Simulation summary

| crystal | space group | system | theory | remark | result | expt. |
|---|---|---|---|---|---|---|
| Sn2V4C3Ge3 | P3m1 | on the lattice of Sn2Si4C3Ge3 | rev-vdW-DF2 | - | magnetic moment 0.4 μB/atom | - |
| Ta2Al3C4 | P63/mmc | - | SCAN | - | density of states within about 0.4 eV of the Fermi level 0.130 states/eV per atom | - |
| rocksalt CsBr | - | at 2 GPa | DFT (PBEsol) | - | mean electronic relative permittivity 2.857 | CsBr (Pm-3m) at ambient pressure: electronic permittivity 2.83 |
| Al4N2AsSb | P-42m | - | DFT (PBEsol) | - | lowest optical phonon at the zone centre (negative if imaginary) 108.9 cm⁻¹ | - |
| GeSc2SeTe3 | - | sheet, +0.5% biaxial strain in its plane | HSEsol | doubtful | ionization potential 4.8 eV | - |
| cubic perovskite LaAlO3 | - | -1.5% biaxial strain in the (001) plane | DFT (PBE) | - | calculated band gap 3.2 eV | unstrained LaAlO3 (R-3c): band gap 5.6 eV (single crystal, optical measurement) |
| NbMoCo6 | P-6m2 | at 2.5 GPa | DFT (PBE) | - | density of states within about 0.2 eV of the Fermi level 0.953 states/eV per atom | - |
| ordered WS1.5Se0.5 | P-6m2 | P-6m2 order with 15% unlike pairs | DFT-LDA | doubtful: it includes the strain energy of another functional's geometry | energy relative to the P3m1 order 2.172 meV/atom | - |
| Ga3TeSeS | - | free-standing 2D crystal, +3% biaxial strain in its plane | r2SCAN meta-GGA | - | electron affinity 4.2 eV | - |
| 24R-SiC | R3m | +3.6% biaxial strain in the (0001) plane, other dimensions held | DFT-LDA | - | mean distance to the nearest neighbour 1.897 Å; shortest distance from C to its first shell of neighbours 1.895 Å; longest distance from C to its first shell of neighbours 1.935 Å | - |
| ordered In0.25Ga0.75Te0.25Se0.75 | P3m1 | -2.4% biaxial strain in the (0001) plane, other dimensions held | PBE0@PBE | - | calculated smallest direct gap 2.148 eV | - |
| rhombohedral LaGaO3 | R-3c | started as R3c | DFT (PBE) | - | energy relative to the R-3c structure 0.00 meV/atom | - |
| GeGaSbS4 | I-4m2 | - | DFT (PBE) | - | volume 21 Å³/atom | - |
| Ru2CoNiSi8 | P2/m | - | DFT (PBEsol) | - | formation energy -0.4 eV/atom | - |
| Mn5Si3 | P63/mcm | +1.5% biaxial strain in the (0001) plane | DFT (PBEsol) | - | density of states within about 0.4 eV of the Fermi level 1.184 states/eV per atom; energy relative to the unstrained cell 7.353 meV/atom; mean in-plane stress, positive in tension 7.598 GPa | - |
| Gd2Au7AlP3 | I-4m2 | - | PBE+U | - | magnetic moment 0.0 μB/atom | - |